r2SCAN gives nickel titanium austenite a V/N of 13.3 A^3/atom. As measured, TiNi (P21/m) has a volume of 13.68 Å³/atom (diffraction).